Computed values

[G0W0 from PBE] ZrCuRbSe3 (No. 63), geometry optimized at the r²SCAN+rVV10 level: computed least direct gap = 1.18 eV; vs experiment: band gap = 0.95 eV (diffuse reflectance)
[r2SCAN with HSE06 band edges] wurtsalt ZrZnN2 (No. 156), Zr vacancy (VZr), μ_i fixed by the host's decomposition phases (remark: further charges may be stable): formation energy with Fermi level at valence band top (charge +4) = 2.71 eV
[r2SCAN with HSE06 band edges] BiSnSbO6 (P-31c), Mn on Sn's site, in the growth that favours it most (remark: further charges may be stable): formation energy with Fermi level at valence band top (charge +1) = 0.45 eV, formation energy with Fermi level at valence band top (charge 0) = 0.04 eV
[DFT (r2SCAN)] CuIrZr4 (No. 97): quadrupole coupling size (Ir) = 189 MHz, highest NQR line (Ir) = 94.6 MHz
[r2SCAN+rVV10 shifted to the HSE06 gap] GaNpSn2Br8 (P2/m): onset of direct absorption at 1 per μm = 3.07 eV, computed onset above band gap = 0.42 eV, onset of direct absorption at 10 per μm = 3.76 eV, direct absorption at 589 nm = 0.00 per μm, efficiency of an ideal solar cell 0.5 μm thick by direct absorption = 3.3 %
[HSE06 + spin-orbit coupling] Zn2InGaO5 (P63/mmc), holes: Seebeck coefficient at 600 K (doping 1e+18 per cm³) = 830 μV/K, Seebeck coefficient at 600 K (doping 1e+19 per cm³) = 631 μV/K, Seebeck coefficient at 600 K (doping 1e+20 per cm³) = 434 μV/K, Seebeck coefficient at 600 K (doping 1e+21 per cm³) = 244 μV/K
[r2SCAN with hybrid band edges] a-Al0.7Si0.3O0.66N0.66 on a GaN substrate (remark: a learned potential made the glass; this method missed its lab check): hole barrier = 0.089 eV
[r2SCAN + spin-orbit coupling] Ir5FeW4 (No. 123): magnetic anisotropy constant = 0.48 MJ/m³
[r2SCAN with HSE06 band edges] Mg3MoN4 (Pmn21), O on N's site, site 4b at 0.23 0.68 0.6, in equilibrium with the phases into which the crystal would decompose (remark: further charges may be stable): formation energy with Fermi level in mid gap = 1.12 eV
[r2SCAN + spin-orbit coupling] Fe2NiRh9 (P4/mmm): magnetic anisotropy constant = -0.94 MJ/m³, magnetic anisotropy energy = -0.31 meV per magnetic atom
[r2SCAN + spin-orbit coupling] Mn3Mg2O8 (No. 160): orbital moments (spins along c, Mn) = -0.014 μB
[r2SCAN+rVV10 shifted to the HSE06 gap] Sn2SiSe4 (No. 8): direct absorption at 589 nm = 26 per μm